orthorhombic WCa₂SrN₄ (Pmn2₁) by PET-MAD-S 1.6 (machine-learned potential) (remark: without LO-TO splitting) -> highest Γ-point phonon frequency 882 cm⁻¹
tetragonal CuMn₇N₂ (P4/mmm) by PBEsol+DMFT -> largest long-lived d-shell local moment in the paramagnetic state 2.926 Bohr magnetons, largest instantaneous d-electron local moment 3.238 Bohr magnetons
hexagonal PtTiSi (P6̄2m) by r2SCAN -> ΔE_f -1.0 eV per atom
hexagonal PtMn₃ (P6₃/mmc) by PBEsol+DMFT -> largest long-lived d-shell local moment in the paramagnetic state 0.254 Bohr magnetons, largest instantaneous d-electron local moment 2.072 Bohr magnetons, effective mass enhancement 1.439
cubic Pb₂HfCaO₆ (F4̄3m) by HSE06 -> absorption edge at α = 10 μm⁻¹ 5.016 eV, reflectance R at λ = 589 nm 13.39 %, refractive index n (λ = 589 nm) 2.154, k at 589 nm 0.000, refractive index n (λ = 193 nm) 2.171, k at 193 nm 1.261
tetragonal Pd₆ZrLa (P4/mmm), under uniaxial strain of +1.5% in the [100] direction, other dimensions fixed by r2SCAN -> mean nearest-neighbour (NN) spacing 2.834 angstrom, shortest Zr–neighbor distance in the first coordination shell 2.802 angstrom, maximum first-shell bond length around zirconium 2.919 angstrom
monoclinic Ta₂InYO₈ (P2) by r2SCAN -> avg. NN distance at the In site (8 neighbors) 2.435 angstrom
orthorhombic C₂F₃N (Cmc2₁), 3 GPa by rVV10 (remark: doubtful) -> harmonic mean of the directional hole effective masses 5.478 mₑ
orthorhombic IrFeN₄ (P2₁2₁2) by vdW-DF2 -> computed band gap 0.0 eV
cubic GaRu₂V (Fm3̄m) by PBEsol -> V/N 13 Å³ per atom
Gd3Al5O12 (Ia-3d) by HSE12s -> largest local magnetic moment (spin contribution) 6.961 Bohr magnetons
triclinic C₁₇H₁₀N₅O₈S₄ (P1̄) by rVV10 -> V/N 12 Å³ per atom [experiment: volume = 11.90 Å³/atom (200 K, diffraction)]